Simulation summary

We ran PBEsol on Rh3Si2 in P-3m1, trigonal ((10-10) in-plane biaxial strain of +3%) and found that its volume is 14.3 Å³/atom. When Mg5ZnO6 in P31m, trigonal (at 15 gigapascals) is calculated with rigid-ion Morse (force field), the volume is 10.3 Å³/atom. We ran r2SCAN on CoCrO3 in R3c, rhombohedral and found that its largest spin moment on one atom is 2.860 μB. When Al2AsSb in P-4m2 is calculated with LDA, the calculated band gap is 0.58 eV. We ran MACE-MPA-0 (machine-learned potential) on CuMnP in P4/nmm, tetragonal and found that its shear modulus (Hill average) is 44.43 GPa and its Young's modulus (Hill average) is 113.7 GPa. We ran LDA on Pb2NbTiO6 in P4/mmm, tetragonal and found that its density of states within about 0.2 eV of the Fermi level is 0.248 states/eV per atom and its largest spin moment on one atom is 0.002 μB. We ran PBE+D3(BJ) on MoSTe in P-3m1, trigonal (remark: doubtful: the gap is so narrow that the bands may be crossed or inverted) and found that its calculated band gap is 0.03 eV. We ran HSE06+D3(BJ) on CLYC (CLYC) (at 6 gigapascals) and found that its calculated band gap is 6.22 eV. When Cs2LiYCl6 (Fm-3m) at ambient pressure is measured, the band gap is 7.5 eV (estimate from optical spectroscopy). When chromium disulfide in Fd-3m, cubic (initial space group Fd-3m) is calculated with SevenNet-l3i5 (machine-learned potential) (remark: doubtful: it includes the strain energy of another functional's geometry), the energy relative to the octahedral (1T) structure is 2.36 meV/atom. When MoAg in Cmmm, orthorhombic is calculated with PBE, the volume is 16.4 Å³/atom. When YInGaN3 in I4mm, tetragonal is calculated with PET-OMat-S (machine-learned potential), the volume is 12.8 Å³/atom. We ran PBEsol on B1 aluminum nitride (at 1.5 gigapascals) and found that its mean electron mass is 0.39 m_e.